First-principles data

Measurements on GeS (Pnma) find an electron affinity of 4.11 eV (photoemission ionisation energy minus band gap).
Q: What does HSE06@PBE give for a nanosheet of orthorhombic GeS (layer number N = 1)?
A: The electron affinity is 3.03 eV.

Task: estimate the PBEsol result for a thin (100)-oriented layer of SrCdGeTe<sub>4</sub> (slab thickness of about 13 Å, indexed in the ordered cell, Te atoms nearest the surface replaced with Se).
Answer: electron affinity 4.73 eV

As measured, BN (cubic, F-43m) has an electron affinity of -0.3 eV.
Q: What does PBE give for the (10-10) surface plane of w-BN (P6<sub>3</sub>mc, hexagonal) (13.2 Å thick)?
A: The electron affinity is 2.69 eV.

When SnSe (orthorhombic (GeS-type, Pnma)) is measured, the electron affinity is 4.03 eV ((100) face, photoemission plus optical absorption).
Task: estimate the HSE06@PBE result for a nanosheet of alpha-SnSe (Pnma, orthorhombic) (3 ML).
Answer: electron affinity 3.44 eV